- MnPd8 (I4/mmm), opposite spins on successive (110) layers: r2SCAN net magnetic moment 0.00 μB per atom
- PdO2F2 (P-1): rev-vdW-DF2 lattice constant a 4.768 Å, lattice constant b 5.450 Å, lattice constant c 5.688 Å, density 4.574 g/cm³, mean distance to the nearest neighbour 1.726 Å
- KNaLiAg3P2 (R3m): LDA hole mass (harmonic mean over directions) 0.197 m_e, median energy of the optical transitions 2.110 eV
- Rh5TlAl4 (P4/mmm): HSE03 calculated band gap 0.00 eV
- SrPb2Te3 (Immm): r2SCAN elastic Debye temperature 182.7 K
- W3VS6Te2 (Imm2): r²SCAN+D3(BJ) calculated band gap 0.00 eV
- Rh4AgCu (Amm2): PET-OMat-S (machine-learned potential) volume 14.4 Å³ per atom
- GeS2 (P42/nmc), +1% uniaxial strain along [001]: HSE06+D3 lattice constant a 3.470 Å, lattice constant c 11.58 Å, density 3.259 g/cm³, mean distance to the nearest neighbour 2.229 Å, shortest distance from S to its first shell of neighbours 2.229 Å, longest distance from S to its first shell of neighbours 2.229 Å [measured: unstrained GeS2 (P42/nmc): a = 3.469, c = 10.975 Å (powder, Rietveld refinement); unstrained GeS2 (orthorhombic, Fdd2): density = 2.94 g/cm³ (287 K)]
- Al2GeSe (I-42d): PBEsol volume 23.8 Å³ per atom
- ilmenite-type ZnTiO3 (R-3), -1% uniaxial strain along [0001]: HSE06 calculated band gap 4.84 eV [measured: unstrained ZnTiO3 (R-3): band gap = 3.06 eV]
- Ti3VNi4 (P4/mmm): PBEsol formation energy -0.28 eV per atom
- NbS2 (R-3m): PBEsol+DMFT largest lasting moment of a d shell in the paramagnet 0.148 μB, largest instantaneous moment of a d shell 1.675 μB, mass enhancement of the quasiparticles 1.116
- ZrSnSi2O8 (I-4), (001) plane strained biaxially by +3%, remaining dimensions unchanged: MS-B86bl mean electron effective mass 0.43 electron masses
- Co5Al3 (P3m1): HSE06 net magnetic moment 1.12 μB per atom
- AgAlO2 (P63/mmc), [0001]–[11-20] shear strain: +6.75%: HSE06 mean electron effective mass 0.51 electron masses
- ZrMnGe (I4/mmm), +0.75% uniaxial strain along [001]: LDA (remark: doubtful) volume 15.4 Å³ per atom
- Hf3SiO8 (I-42m): PBEsol volume 10.5 Å³ per atom
- SrBr2 (R-3m): rev-vdW-DF2 bulk modulus 15 GPa
- D03 Fe3Si: rVV10 net magnetic moment 1.22 μB per atom [measured: saturation moment per atom = 1.15 μB (D0_3, polycrystal, 300 K, MPMS magnetometry)]
- Mn4Co2SiGe (P-4m2): LDA (remark: doubtful: it includes the strain energy of another functional's geometry) formation energy -0.25 eV per atom
- PbRuO3 (P21/m): LDA volume 12.5 Å³ per atom
- Y3C2 (R-3m), biaxial ε∥ = -0.8%, (11-20) plane: SevenNet-0 (machine-learned potential) volume 20.6 Å³ per atom
- Nb2CrRu (Fm-3m): PBEsol volume 14.9 Å³ per atom
- IrAlO4 (Pmmn): MACE-MPA-0 (machine-learned potential) formation energy -1.80 eV per atom